Calculated properties

Lu2CdS4 (Fd-3m), ε_biax = +0.8% in the (001) plane by GGA-PBE => volume 24.7 Å³ per atom [measured: unstrained Lu2CdS4 (Fd-3m): volume = 23.41 Å³/atom (diffraction)]